| Compound | Space group | Case | Theory | Result | measured |
|---|---|---|---|---|---|
| omeiite (OsAs2) | Pnnm | on the r2SCAN structure | B3LYP | calculated band gap 1.7 eV | optical gap 0.9 eV (300 K, direct) |
| Cs2Sb | Pnma | geometry: r2SCAN-rVV10 | G0W0@PBE | calculated band gap 1.1 eV | - |
| alpha-Mn2O3 | Pbca | - | B3LYP | mean atomic volume 11 Å³ per atom | volume 10.44 Å³/atom (diffraction) |
| hcp Ru | P63/mmc | - | r²SCANh | a-axis lattice constant 2.691 Å; cell parameter along the c axis 4.245 Å | a = 2.71 Å (hcp) |